Calculated properties

C14H12O4S (space group Cc, #9)
functional: r2SCAN+rVV10
V/N: 10 Å³ per atom

La2 Ni2 Te1 (space group P-6m2, #187)
functional: r2SCAN+rVV10
V/N: 25 Å³ per atom

Bi2 Ca1 K2 Mg1 (space group P-4m2, #115)
functional: r2SCAN+rVV10
V/N: 36 Å³ per atom

C2 Cr1 Ga2 Mo3 (space group P3m1, #156)
functional: r²SCAN
V/N: 13 Å³ per atom

Sn2As2Se5 (space group P-3m1)
functional: r2SCAN+rVV10
V/N: 25 Å³ per atom

Al3 Ga1 Ir1 Sr1 (space group Pmma, #51)
functional: r²SCAN
V/N: 20 Å³ per atom

Fe2 O15 P5 (space group Pc, #7)
functional: r2SCAN+U
V/N: 12 Å³ per atom

Ac1 Br1 I2 (space group Cmcm, #63)
functional: r2SCAN+rVV10
V/N: 39 Å³ per atom

Ca2 Mg1 Zn9 (space group R-3m, #166)
functional: r²SCAN
V/N: 18 Å³ per atom

V2SiTe4 (space group P21/c)
functional: r2SCAN+rVV10
V/N: 24 Å³ per atom

CuAu8Si2 (space group Immm)
functional: r²SCAN
V/N: 17 Å³ per atom

Cr2 Pu1 Te6 Tl3 (space group C2/m, #12)
functional: r2SCAN+rVV10
V/N: 30 Å³ per atom

B6 Nb1 Sc2 (space group P6/mmm, #191)
functional: r²SCAN
V/N: 10 Å³ per atom

Cr1 Ni2 Se3 (space group P2_1/m, #11)
functional: r2SCAN+rVV10
V/N: 19 Å³ per atom

Cu6 Ga2 Pt1 (space group C2/c, #15)
functional: r²SCAN
V/N: 13 Å³ per atom

C24H28N4O14 (space group P1, #1)
functional: r2SCAN+rVV10
V/N: 9 Å³ per atom

Bi1 O6 Rb2 Te1 (space group R-3m, #166)
functional: r²SCAN
V/N: 17 Å³ per atom

Ba4 Br4 Ir1 (space group C2/m, #12)
functional: r2SCAN+rVV10
V/N: 36 Å³ per atom

Mn1 O3 Y1 (space group P2_1/c, #14)
functional: r2SCAN+U
V/N: 13 Å³ per atom
expt.: Mn1 O3 Y1 (P63cm): volume = 12.37 Å³/atom (180 K, diffraction)

jarosite-type NaV3(SO4)2(OH)6
functional: r2SCAN+U
V/N: 10 Å³ per atom
expt.: volume = 9.85 Å³/atom (16 K, diffraction)

ternary skutterudite Rh2Ge3S3 (space group R-3, #148)
functional: r²SCAN
V/N: 18 Å³ per atom

In3 Ti2 Zr2 (space group Cmmm, #65)
functional: r²SCAN
V/N: 21 Å³ per atom

B10 Ni19 Y3 (space group C2/m, #12)
functional: r²SCAN
V/N: 10 Å³ per atom

Cr1 Te6 Ti3 (space group R-3, #148)
functional: r²SCAN
V/N: 26 Å³ per atom

Am2 Cs1 Cu1 Se4 (space group Cmcm, #63)
functional: r2SCAN+rVV10
V/N: 28 Å³ per atom

C2H14F2Fe2N2O10S2 (space group P-1, #2)
functional: r2SCAN+U+rVV10
V/N: 9 Å³ per atom

Np1 O6 Sr2 U1 (space group P2_1/c, #14)
functional: r2SCAN+U
V/N: 16 Å³ per atom

Cr1 Sc1 Zn4 (space group F-43m, #216)
functional: r²SCAN
V/N: 15 Å³ per atom

BaPdPtSb2 (space group I4/mmm)
functional: r2SCAN+rVV10
V/N: 24 Å³ per atom

Al2 Cu3 Pt3 (space group Pmmm, #47)
functional: r²SCAN
V/N: 13 Å³ per atom

Ba2(C2O4)2·7H2O (space group C2/c, #15)
functional: r2SCAN+rVV10
V/N: 10 Å³ per atom

Co1 Mn1 Ru1 Sb1 (space group F-43m, #216)
functional: r²SCAN
V/N: 14 Å³ per atom